Calculated properties

rVV10 run on SnC₂N₂S₂ [P1̄] finished: enthalpy of formation = 0.00 eV atom⁻¹
r2SCAN+SOC run on SrAuCuSi₂ (strontium gold copper silicide) [I4̄m2] finished: enthalpy of formation = -0.47 eV atom⁻¹
LAK run on intermetallic Ti₂Ag [I4/mmm] finished: enthalpy of formation = 0.04 eV atom⁻¹; vs measured: formation enthalpy -0.02384 eV/atom (powder, direct synthesis calorimetry)
r2SCAN+rVV10 run on Hf2NiGa [P4/mmm] finished: enthalpy of formation = -0.39 eV atom⁻¹
DFT (PBEsol) run on ordered GeS₀.₅Se₀.₅ [I4̄2d] finished: enthalpy of formation = 0.04 eV atom⁻¹
DFT (r2SCAN) run on CaScCuTe₃ (calcium scandium copper telluride) [P2₁/m] finished: enthalpy of formation = -1.26 eV atom⁻¹
hybrid DFT (HSE06) run on Cd4HgSeTe4 [R3m] finished: enthalpy of formation = -0.56 eV atom⁻¹
MS0 run on Al₃PAsSb [Imm2] finished: enthalpy of formation = -0.52 eV atom⁻¹
PET-OMat-S (machine-learned potential) run on Rb₂TiBr₆ (rubidium titanium bromide) [I4/m] finished: enthalpy of formation = -1.63 eV atom⁻¹; vs measured: Rb2TiBr6 (Fm-3m): formation enthalpy -1517 kJ/mol
PET-OMAD-S+D3(BJ) (machine-learned potential) run on Bi₃SbS₄Br₄ [P1] finished: enthalpy of formation = -0.73 eV atom⁻¹
SevenNet-0 (machine-learned potential) run on Hf3NbGa2N2 [P3m1] finished: enthalpy of formation = -1.05 eV atom⁻¹
MS-B86bl run on CdBiS2Br [C2/m] finished: enthalpy of formation = -0.47 eV atom⁻¹